Calculated properties

chalcopyrite-type CuPN2(110) surface, 7.7 Å thick / DFT (LDA) / conduction band minimum below the vacuum level: 4.5 eV
wurtzite GaP(11-20) surface, 7.8 Å thick / HSE06@PBE / conduction band minimum below the vacuum level: 3.5 eV; vs experiment: GaP (cubic, F-43m): electron affinity 3.8 eV
GaPN2O (Cm), (010) surface, 13.2 Å film / DFT-PBEsol / conduction band minimum below the vacuum level: 4.4 eV
Ga3PAsSb (P3m1), (11-20) surface, 4.1 Å film / BLYP / conduction band minimum below the vacuum level: 3.3 eV
wurtzite AlN(10-10) surface, 10.8 Å thick / HSE06@PBE / conduction band minimum below the vacuum level: 2.6 eV; vs experiment: AlN (wurtzite, P63mc): electron affinity 1.9 eV (298 K)
trigonal Hg2SSe(11-20) surface (#156), 6.4 Å thick / DFT-PBE / conduction band minimum below the vacuum level: 4.4 eV
tetragonal Na4H3F(110) surface (#123), 9.5 Å thick / HSE06@PBE / conduction band minimum below the vacuum level: 0.8 eV
monoclinic GeSi2N4(010) surface (#11), 7.4 Å thick / PBE+D3(BJ) / conduction band minimum below the vacuum level: 4.8 eV
InBiSb2Te6, isolated sheet / DFT-HSE06 (remark: doubtful) / conduction band minimum below the vacuum level: 4.7 eV
LiNbO3, (0001)-oriented slab, ≈9-Å-thick layer / DFT (LDA) / conduction band minimum below the vacuum level: 3.0 eV
Bi2PV3C6, isolated sheet / DFT (LDA) (remark: doubtful) / conduction band minimum below the vacuum level: 5.7 eV
MgZnCl4, isolated sheet / DFT-PBE / conduction band minimum below the vacuum level: 3.5 eV
rhombohedral CdSnTe3(11-20) surface (#160), 4.4 Å thick / DFT-r2SCAN / conduction band minimum below the vacuum level: 3.9 eV
mohite (Cu2SnS3), (010) surface, 5.8 Å thick / DFT-r2SCAN / conduction band minimum below the vacuum level: 4.9 eV
Ge-I(111) surface, H-terminated 6.5 Å slab / DFT-r2SCAN / conduction band minimum below the vacuum level: 3.8 eV
orthorhombic Ga4AlP5(100) surface (#44), 5.8 Å thick / HSE06@PBE / conduction band minimum below the vacuum level: 4.8 eV
ScPO4 (I-4), (100) surface, 5.7 Å film / DFT-r2SCAN / conduction band minimum below the vacuum level: 2.7 eV
monoclinic SrCa3O4(010) surface (#12), 5.2 Å thick / HSE06@PBE / conduction band minimum below the vacuum level: 1.6 eV
NbVO5 (Pmn21), (100) surface, 5.6 Å film / LAK / conduction band minimum below the vacuum level: 5.0 eV
rock-salt BaSe (Fm-3m), (110) surface, 6.9 Å film / DFT-r2SCAN / conduction band minimum below the vacuum level: 2.2 eV; vs experiment: BaSe (cubic, Fm-3m): electron affinity 0.95 eV (298 K)
Ga3Al2P5 (R3m), (11-20) surface, 7.8 Å film / DFT-r2SCAN / conduction band minimum below the vacuum level: 4.2 eV
BaTe, (110)-oriented slab, approximately 10 Å thick, with Pb on the outermost Ba sites / DFT (LDA) / conduction band minimum below the vacuum level: 4.8 eV
InAl2P2As (Imm2), (100) surface, 6.0 Å film / PBE+D3(BJ) / conduction band minimum below the vacuum level: 4.9 eV
orthorhombic WMoSe4 (#51), isolated sheet, thickness of 2 layers / r²SCAN+D3(BJ) / conduction band minimum below the vacuum level: 3.9 eV
Sc2GaN3, (10-10)-oriented slab, thickness ≈ 8 Å, indexed as {211} in the underlying cubic cell, Y substituted for the outermost Sc / DFT-PBEsol / conduction band minimum below the vacuum level: 3.4 eV
chalcopyrite CuInSe2(110) surface (#122), 8.3 Å thick / DFT-PBE / conduction band minimum below the vacuum level: 4.4 eV; vs experiment: CuInSe2 (chalcopyrite, I-42d): electron affinity 4.26 eV
rhombohedral NaInF4(11-20) surface (#166), 5.8 Å thick / HSE06@PBE / conduction band minimum below the vacuum level: 4.1 eV
wurtzite GaAs(10-10) surface, 3.5 Å thick / DFT-PBE / conduction band minimum below the vacuum level: 3.5 eV; vs experiment: GaAs (F-43m): electron affinity 4.07 eV (300 K)
trigonal MgHg2STe2(11-20) surface (#156), 6.7 Å thick / DFT-PBEsol / conduction band minimum below the vacuum level: 4.3 eV
wurtzite ZnS (P63mc), (11-20) surface, 3.8 Å film / DFT-PBE / conduction band minimum below the vacuum level: 3.2 eV; vs experiment: ZnS (phase not stated): electron affinity 3.9 eV (300 K)
alpha-LiGaO2(11-20) surface (#166), 5.8 Å thick / WC / conduction band minimum below the vacuum level: 3.4 eV
Li2SnN2 (P-3m1), (10-11) surface, 7.6 Å film / DFT-PBE / conduction band minimum below the vacuum level: 2.7 eV